First-principles data

NiCoS₂ in P4̄m2, No. 115, +1.5% strain along the [100] axis, no transverse cell relaxation | optB88-vdW | magnetization M 0.00 μ_B/atom
PbCrF₆ in R3̄, No. 148, fixed PbMoF₆ cell | LDA+U+SOC | magnetization M 0.25 μ_B/atom
Mg₂Co₃Ga in R3̄m, No. 166, -1% (0001) biaxial strain | hybrid DFT (HSE06) | magnetization M 0.98 μ_B/atom
CrNiAuPd in Pmmm, No. 47 | DFT (r2SCAN) | magnetization M 0.82 μ_B/atom
FePdCu2 in P4mm, +1% uniaxial strain along [100] | WC | magnetization M 0.78 μ_B/atom
Fe₅NiGa₂ in I4/mmm, No. 139, -3% (100) biaxial strain | hybrid DFT (HSE06) | magnetization M 1.78 μ_B/atom
Cu3Au-type MnNi₃, -2% [110] uniaxial strain | TPSS | magnetization M 1.26 μ_B/atom [lab value: unstrained MnNi3 (Cu3Au(L1_2) type, ordered, Pm-3m): saturation moment per atom = 1.1 μB (extrapolated to 0 K, highest reported value)]
InGaAlVAs₄ in Pm, No. 6, +1.6% [100] uniaxial strain | r²SCAN0 | magnetization M 0.25 μ_B/atom
FePd in I41/amd, -0.5% biaxial strain in the (001) plane | LAK | magnetization M 1.75 μ_B/atom [lab value: unstrained FePd (alloy, Fm-3m): saturation moment per atom = 1.685 μB (magnetic induction)]
RbReCl₆ in R3̄, No. 148, +1% (101̄0) biaxial strain | DFT (r2SCAN) | magnetization M 0.25 μ_B/atom
B2 RhMn, fixed RhGa cell | SOGGA11 | magnetization M 2.04 μ_B/atom
NaFeO₃ in R3̄c, No. 167, fixed NaRuO₃ cell | DFT (LDA) | magnetization M 0.00 μ_B/atom
theta-MnN in I4/mmm, +1.5% uniaxial strain along [110] | EV93 | magnetization M 0.00 μ_B/atom
2H-VS₂ in P6₃/mmc, No. 194 | LDA (VWN) | magnetization M 0.10 μ_B/atom
Mn₄HgSeTe₄ in I4̄, No. 82 | PBEsol+SOC (remark: not the ground state) | magnetization M 1.99 μ_B/atom
Cu2CrBr6 in R-3, on the lattice of Cu2MoBr6 | rVV10+SOC | magnetization M 0.23 μ_B/atom